Calculated properties

- Fe2CoMn in R-3m: MEAM (force field) shear modulus (VRH average) 53.43 GPa, aggregate Young's modulus Y (VRH) 145.6 GPa, elastic modulus C11 263.8 GPa, elastic modulus C12 134.5 GPa, elastic modulus C13 121.5 GPa, elastic modulus C33 304.1 GPa
- galena (PbS) in Fm-3m, initial symmetry R3m: DFT-PBEsol shear modulus (VRH average) 33.04 GPa, aggregate Young's modulus Y (VRH) 83.84 GPa, elastic modulus C11 149.3 GPa, elastic modulus C12 15.96 GPa, elastic modulus C44 19.80 GPa, E − E_rocksalt 0.00 meV/atom; vs expt.: shear modulus = 31.9 GPa (295 K, Voigt-Reuss-Hill average of measured elastic constants), Young's modulus = 70.2 GPa (300 K, ultrasonic pulse-echo), C11 = 127 GPa (galena, single crystal, 298 K), C12 = 29.8 GPa (cubic), C44 = 24.8 GPa (galena, single crystal, 298 K)
- Au3Pb in Pmmn: PET-MAD-S 1.6 (machine-learned potential) shear modulus (VRH average) 12.22 GPa, aggregate Young's modulus Y (VRH) 34.55 GPa, Poisson's ratio νH in the Hill approximation 0.414, aggregate compressional wave velocity VP 2.323 km/s, polycrystalline shear wave velocity 0.892 km/s, elastic Debye temperature θD 108.2 K
- zinc-blende AlAs in F-43m: PBE+D3(BJ) shear modulus (VRH average) 41.26 GPa, aggregate Young's modulus Y (VRH) 104.0 GPa, total-energy difference E − E_Pa-3 -124.4 meV/atom, Poisson's ratio νH in the Hill approximation 0.261, empirically predicted hardness HV 6.231 GPa; vs expt.: shear modulus = 44 GPa, Young's modulus = 116 GPa, Poisson's ratio = 0.27, Knoop hardness = 5 GPa
- Y2PdO4 in I4/mmm: MACE-MPA-0 (machine-learned potential) shear modulus (VRH average) 47.96 GPa, aggregate Young's modulus Y (VRH) 130.3 GPa, elastic modulus C11 305.3 GPa, elastic modulus C12 168.5 GPa, elastic modulus C13 63.13 GPa, elastic modulus C33 228.3 GPa
- ZrTiVN3 in P-3m1, P-3m1 site ordering, fraction of unlike pairs = 33%: PET-OMAD-S (machine-learned potential) shear modulus (VRH average) 129.6 GPa, aggregate Young's modulus Y (VRH) 333.8 GPa, max. Γ phonon freq. (computed cell) 608.2 cm-1, relative energy vs. P3m1 ordering 1.887 meV/atom, Poisson's ratio νH in the Hill approximation 0.288, aggregate compressional wave velocity VP 8.154 km/s
- Cu2CdO4 in I41/a: SevenNet-0 (machine-learned potential) shear modulus (VRH average) 37.90 GPa, aggregate Young's modulus Y (VRH) 103.7 GPa, total-energy difference E − E_I41/amd -47.71 meV/atom, Poisson's ratio νH in the Hill approximation 0.368, aggregate compressional wave velocity VP 5.297 km/s, polycrystalline shear wave velocity 2.422 km/s
- HfTiVN3 in P3m1: PET-OMat-S (machine-learned potential) shear modulus (VRH average) 137.8 GPa, aggregate Young's modulus Y (VRH) 346.6 GPa, elastic modulus C11 391.9 GPa, elastic modulus C12 133.3 GPa, elastic modulus C13 169.8 GPa, elastic modulus C33 415.7 GPa
- NiO in R-3m: DFT-PBEsol shear modulus (VRH average) 77.29 GPa, aggregate Young's modulus Y (VRH) 207.9 GPa, elastic modulus C11 324.6 GPa, elastic modulus C12 165.7 GPa, elastic modulus C13 186.4 GPa, elastic modulus C33 288.6 GPa; vs expt.: shear modulus = 90.77 GPa (298 K, Voigt-Reuss-Hill average of measured pseudocubic elastic constants), Young's modulus = 231.9 GPa (single crystal, 298 K, Voigt-Reuss-Hill average of measured pseudocubic elastic constants)
- TaNbSb2 in Imm2: PET-MAD-S 1.6 (machine-learned potential) shear modulus (VRH average) 54.17 GPa, aggregate Young's modulus Y (VRH) 141.2 GPa, Poisson's ratio νH in the Hill approximation 0.303, aggregate compressional wave velocity VP 4.369 km/s, polycrystalline shear wave velocity 2.323 km/s, elastic Debye temperature θD 278.4 K
- Cu2CoSnS4 in C2: PET-OMat-S (machine-learned potential) shear modulus (VRH average) 29.59 GPa, aggregate Young's modulus Y (VRH) 78.16 GPa, max. Γ phonon freq. (computed cell) 322.5 cm-1, Poisson's ratio νH in the Hill approximation 0.321, aggregate compressional wave velocity VP 4.966 km/s, polycrystalline shear wave velocity 2.551 km/s; vs expt.: Cu2CoSnS4 (I-42m): Young's modulus = 58.9 GPa (polycrystal, 97% dense, from ultrasonic speeds of sound); Cu2CoSnS4 (stannite, I-42m): Poisson's ratio = 0.31 (ceramic, 300 K, ultrasonic), longitudinal speed of sound = 4.398 km/s (ceramic, 97% dense, 300 K, ultrasonic), transverse speed of sound = 2.289 km/s (ceramic, 97% dense, 300 K, ultrasonic)
- WTeO6 in P4/mmm: DFT-PBEsol shear modulus (VRH average) 133.1 GPa, aggregate Young's modulus Y (VRH) 332.2 GPa, Poisson's ratio νH in the Hill approximation 0.248, aggregate compressional wave velocity VP 7.998 km/s, polycrystalline shear wave velocity 4.631 km/s, elastic Debye temperature θD 640.7 K
- LuNbO4 in Cmmm: SevenNet-l3i5 (machine-learned potential) shear modulus (VRH average) 76.67 GPa, aggregate Young's modulus Y (VRH) 201.3 GPa
- Pt3Ag5 in Pm: EAM (force field) shear modulus (VRH average) 41.35 GPa, aggregate Young's modulus Y (VRH) 112.5 GPa
- Ru2PtNiAl4 in Pm: MACE-MPA-0 (machine-learned potential) (remark: doubtful: it relaxed to a cell whose proportions differ from the given one's by over 8%) shear modulus (VRH average) 37.45 GPa, aggregate Young's modulus Y (VRH) 103.1 GPa
- PbSrRu2O6 in Imm2: SevenNet-0 (machine-learned potential) shear modulus (VRH average) 35.38 GPa, aggregate Young's modulus Y (VRH) 98.42 GPa, Poisson's ratio νH in the Hill approximation 0.391, aggregate compressional wave velocity VP 5.028 km/s, polycrystalline shear wave velocity 2.129 km/s, elastic Debye temperature θD 307.9 K
- CoNi3Ge2Si2 in Pm: MACE-MPA-0 (machine-learned potential) shear modulus (VRH average) 68.12 GPa, aggregate Young's modulus Y (VRH) 178.4 GPa, Poisson's ratio νH in the Hill approximation 0.310, aggregate compressional wave velocity VP 5.890 km/s, polycrystalline shear wave velocity 3.092 km/s, elastic Debye temperature θD 441.1 K
- Ag4FCl3 in P4/mmm: SevenNet-0 (machine-learned potential) shear modulus (VRH average) 4.13 GPa, aggregate Young's modulus Y (VRH) 11.91 GPa, elastic modulus C11 56.56 GPa, elastic modulus C12 44.02 GPa, elastic modulus C13 29.87 GPa, elastic modulus C33 29.31 GPa
- CdZn3S3Se in Pm: PET-MAD-S 1.6 (machine-learned potential) shear modulus (VRH average) 26.32 GPa, aggregate Young's modulus Y (VRH) 69.83 GPa, Poisson's ratio νH in the Hill approximation 0.326, aggregate compressional wave velocity VP 4.700 km/s, polycrystalline shear wave velocity 2.387 km/s, elastic Debye temperature θD 285.4 K
- SiSn in P63/mmc: PET-OMAD-S (machine-learned potential) shear modulus (VRH average) 28.51 GPa, aggregate Young's modulus Y (VRH) 73.38 GPa, elastic modulus C11 97.09 GPa, elastic modulus C12 44.07 GPa, elastic modulus C13 31.19 GPa, elastic modulus C33 109.7 GPa
- Cu2FeH6 in Fm-3m: DFT-PBE shear modulus (VRH average) 12.06 GPa, aggregate Young's modulus Y (VRH) 34.91 GPa, Poisson's ratio νH in the Hill approximation 0.448, aggregate compressional wave velocity VP 4.798 km/s, polycrystalline shear wave velocity 1.474 km/s, elastic Debye temperature θD 270.9 K
- TiSiO4 in Cmmm: DFT-PBEsol shear modulus (VRH average) 149.7 GPa, aggregate Young's modulus Y (VRH) 375.9 GPa
- B2 HfCo in Pm-3m: MACE-MPA-0 (machine-learned potential) (remark: not the ground state) shear modulus (VRH average) 54.06 GPa, aggregate Young's modulus Y (VRH) 144.3 GPa, elastic modulus C11 214.9 GPa, elastic modulus C12 110.5 GPa, elastic modulus C44 55.32 GPa, Poisson's ratio νH in the Hill approximation 0.335
- CdI2-type SnSe2: PBE+D3(BJ) shear modulus (VRH average) 19.59 GPa, aggregate Young's modulus Y (VRH) 49.38 GPa, elastic modulus C11 102.8 GPa, elastic modulus C12 28.37 GPa, elastic modulus C13 17.96 GPa
- InGa2P3 in I-4m2: SevenNet-0 (machine-learned potential) shear modulus (VRH average) 28.55 GPa, aggregate Young's modulus Y (VRH) 75.25 GPa, elastic modulus C11 109.2 GPa, elastic modulus C12 41.90 GPa, elastic modulus C13 53.16 GPa, elastic modulus C33 106.2 GPa
- PbSrSn2O6 in P4/mmm: DFT-PBE shear modulus (VRH average) 83.75 GPa, aggregate Young's modulus Y (VRH) 210.5 GPa, total-energy difference E − E_I-42m 34.92 meV/atom
- Sn4Se5S3 in Cm: PET-MAD-S 1.6 (machine-learned potential) shear modulus (VRH average) 24.50 GPa, aggregate Young's modulus Y (VRH) 61.45 GPa, Poisson's ratio νH in the Hill approximation 0.254, aggregate compressional wave velocity VP 3.782 km/s, polycrystalline shear wave velocity 2.171 km/s, elastic Debye temperature θD 243.2 K
- InGaAlSb3 in Cm: MACE-MPA-0 (machine-learned potential) shear modulus (VRH average) 22.68 GPa, aggregate Young's modulus Y (VRH) 58.53 GPa
- Zn2SnGeO6 in R3: SevenNet-0 (machine-learned potential) shear modulus (VRH average) 29.49 GPa, aggregate Young's modulus Y (VRH) 82.87 GPa, elastic modulus C11 273.7 GPa, elastic modulus C12 140.6 GPa, elastic modulus C13 83.32 GPa, elastic modulus C33 191.4 GPa
- rhombohedral GeTe: DFT-PBEsol shear modulus (VRH average) 37.68 GPa, aggregate Young's modulus Y (VRH) 91.23 GPa, elastic modulus C11 112.5 GPa, elastic modulus C12 21.67 GPa, elastic modulus C13 34.51 GPa; vs expt.: shear modulus = 20 GPa (resonant ultrasound spectroscopy at room temperature), Young's modulus = 50.9 GPa (resonant ultrasound spectroscopy at room temperature)
- VPtSi in F-43m, in the unit cell of VNiSi: MACE-MPA-0 (machine-learned potential) shear modulus (VRH average) 28.66 GPa, aggregate Young's modulus Y (VRH) 83.86 GPa, elastic modulus C11 409.5 GPa, elastic modulus C12 363.0 GPa, elastic modulus C44 32.95 GPa, Poisson's ratio νH in the Hill approximation 0.463
- Fe2CoPt2Ni3 in Pmm2: PET-OMat-S (machine-learned potential) shear modulus (VRH average) 93.18 GPa, aggregate Young's modulus Y (VRH) 225.7 GPa